{"compound": "BiSc3", "space_group": "Pm-3m, no. 221", "method": "r2SCAN meta-GGA", "maximum local magnetic moment [Bohr magnetons]": 0.82, "μ_0M_s [T]": 0.42, "abs(P(EF)) [%]": 44, "FM stabilisation energy against the most favourable competing order [meV per magnetic atom]": 57}
{"compound": "Fe5Co4Ga", "space_group": "P63/mmc", "method": "r2SCAN meta-GGA", "volume [Å3/atom]": 12.1}
{"compound": "BiThY", "space_group": "P4/nmm, no. 129", "method": "r²SCAN+rVV10", "elastic shear modulus [GPa]": 32, "elastic modulus (E) [GPa]": 84}
{"compound": "PbHfO3", "space_group": "R3c", "system": "compare: mixture", "method": "DFT (PBEsol)", "PBEsol equilibrium volume [Å3/atom]": 13.99, "E_f (PBEsol) [eV/atom]": -2.571, "experiment": "PbHfO3 (Pbam): volume = 14.12 Å³/atom (diffraction)"}
{"compound": "Mn2La2Si2N", "space_group": "C2/m, no. 12", "method": "r2SCAN meta-GGA", "net magnetization [μB per atom]": 0.00}
{"compound": "TlCsBr3", "space_group": "Fm-3m, no. 225", "method": "r²SCAN+rVV10", "Tl s character of the valence band edge [%]": 33}
{"compound": "Ca3InGeI5", "space_group": "P3m1", "method": "optB86b-vdW", "ρ_calc [g/cm³]": 4.27}
{"compound": "Li2MgGeO4", "space_group": "Imma", "method": "HSE06 hybrid DFT", "calculated band gap [eV]": 5.36, "experiment": "Li2MgGeO4 (orthorhombic Pmn2_1, Pmn21): band gap = 5.47 eV (powder, 300 K, diffuse reflectance spectroscopy)"}
{"compound": "La2SbS5Br", "space_group": "Pnma, no. 62", "method": "HSE06, on r²SCAN's cells", "pressure coefficient of the HSE06 band gap [meV per GPa]": 34.1, "dE_g/d(ln V) (HSE06) [eV]": -1.76}
{"compound": "bismuth monoselenide", "space_group": "Pnnm, no. 58", "method": "r²SCAN+rVV10", "volume [Å3/atom]": 30.2, "experiment": "BiSe (Fm-3m): volume = 26.87 Å³/atom (diffraction)"}
{"compound": "AlRuMn", "space_group": "Cmmm, no. 65", "system": "transition: Curie", "method": "PBE linear response, mean field", "mean-field TC from linear-response exchange parameters [K]": 680}
{"compound": "orthorhombic SiP2", "space_group": "Pnma", "method": "r²SCAN+rVV10", "ρ_calc [g/cm³]": 2.42, "energy relative to the most stable decomposition products [meV atom⁻¹]": 18, "atomization energy per atom [eV/atom]": 4.12}
{"compound": "TaBa3NaO6", "space_group": "R-3c, no. 167", "method": "r²SCANh", "calculated direct band gap [eV]": 4.71, "calculated E_gap with SO coupling [eV]": 4.71, "ρ_calc [g/cm³]": 6.50, "energy relative to the most stable decomposition products [meV atom⁻¹]": -70}
{"compound": "RhScP", "space_group": "Pnma, no. 62", "method": "DFT (PBE)", "calculated band gap [eV]": 0.00}
{"compound": "MgLi4P2", "space_group": "R-3m, no. 166", "method": "r2SCAN meta-GGA", "net magnetization [μB per atom]": 0.00}
{"compound": "NaSnP", "space_group": "P63mc", "method": "optB86b-vdW", "net magnetization [μB per atom]": 0.00}
{"compound": "Li2SnN2", "space_group": "P-3m1", "method": "the RPA on formation and cohesion (on PBEsol's orbitals)", "remark": "from white Sn", "ΔEf^RPA [eV/atom]": -0.35}
{"compound": "Zn4KSbAs2", "space_group": "P4/mmm, no. 123", "method": "r2SCAN meta-GGA", "net magnetization [μB per atom]": 0.00}
{"compound": "LiCuTe", "space_group": "F-43m", "method": "HSE06 hybrid DFT", "calculated band gap [eV]": 2.20}
{"compound": "LuAgTe2", "space_group": "P3m1", "method": "HSE06 hybrid DFT", "calculated band gap [eV]": 1.78}
{"compound": "α-cadmium sulphate", "method": "r2SCAN meta-GGA", "ρ_calc [g/cm³]": 4.71, "energy relative to the most stable decomposition products [meV atom⁻¹]": -92, "atomization energy per atom [eV/atom]": 4.10, "experiment": "density = 4.69 g/cm³ (orthorhombic, 298 K)"}
{"compound": "ordered K0.5Na0.5OsO3", "space_group": "Imma, no. 74", "method": "r2SCAN meta-GGA", "formation enthalpy [eV/atom]": -1.39}
{"compound": "AuLuSi", "space_group": "P-6m2, no. 187", "method": "DFT (PBE)", "formation enthalpy [eV/atom]": -0.76}
{"compound": "RbC2O4F", "space_group": "P4/mbm", "method": "HSE06 hybrid DFT", "calculated direct band gap [eV]": 5.98}